With DFT (r2SCAN), we obtain for the (0001) facet of RuSn4Te2 in P-3m1 a work function Φ of 4.7 eV. With DFT-PBEsol, we obtain for Hf8BC3N4 in R-3m a magnetization M of 0.0 μB per atom. With hybrid DFT (HSE06), we obtain for Er6MgGe2S14 in P3 (remark: 4f levels left out) a theoretical bandgap of 3.0 eV. With DFT (r2SCAN), we obtain for Ba24PaZr2TcO32 in P4/mmm an average volume per atom of 21 Å³/atom. Calculations on Sr7Sc16TeSe32 in P-1 with HSEsol yield an average volume per atom of 26 Å³/atom. Calculations on CsThCuPo3 in Pnma with r²SCAN+rVV10 yield a bulk modulus of 20 GPa. With DFT (r2SCAN), we obtain for yttrium dialuminide in P6/mmm an E_form of -0.5 eV atom⁻¹. When YAl2 (Fd-3m) is measured, the formation enthalpy is -160 kJ/mol (give or take 0.026, at 298 K, by high-temperature Calvet calorimetry). Calculations on Ta2BSe2 in R-3m with r²SCAN+rVV10 yield a bulk modulus of 77 GPa.